CdZnS2 (space group P3m1, trigonal), uniaxial strain ε = -2.4% along [1-100] by PBEsol -> volume 21.6 Å^3/atom
CoIn2 (space group C2/c, monoclinic) by PBEsol -> volume 17.6 Å^3/atom [expt.: CoIn2 (Fddd): volume 18.46 Å³/atom (diffraction)]
CsRbMgSe2 (space group P-4m2, tetragonal) by LDA -> volume 32.9 Å^3/atom
fcc indium metal by LAK -> volume 28.9 Å^3/atom [expt.: In (I4/mmm): volume 26.02 Å³/atom (diffraction)]
ZrTa3WC5 (space group Cm, monoclinic) by MACE-MPA-0 (machine-learned potential) -> volume 11.4 Å^3/atom
hafnium zirconate (space group Cmmm, orthorhombic), uniaxial strain ε = +2% along [100] by PBEsol -> volume 12.7 Å^3/atom
In2Al3P2As3 (space group R3m) by MACE-MPA-0+D3(BJ) (machine-learned potential) -> volume 23.7 Å^3/atom
Sb3GaPAs3 (space group Pmm2, orthorhombic) by PET-OMAD-S (machine-learned potential) -> volume 23.5 Å^3/atom